DFT results

Q: What does SCAN give for rhombohedral calcium cyanamide (CaCN2) (R-3m) (ε_[11-20] = +1.2%, uniaxial)?
A: The average volume per atom is 14 Å^3/atom.
As measured, unstrained CaCN2 (R-3m) has a volume of 14.54 Å³/atom (diffraction).

Task: estimate the PBE result for Pb3HgTe4 (R-3m) (remark: doubtful: the gap is so narrow that the bands may be crossed or inverted).
Answer: calculated band-gap energy 0.1 eV

Q: What does r²SCAN+D3(BJ) give for hexagonal In4Se3S (P-6m2)?
A: The density is 5.239 g cm⁻³, the average nearest-neighbor distance is 2.614 Å, the cell length a is 3.984 Å and the c-axis lattice parameter is 33.58 Å.

Task: estimate the HSE06 result for rhombohedral AlFeLa2O6 (R-3).
Answer: magnetic moment per atom 0.1 μ_B/atom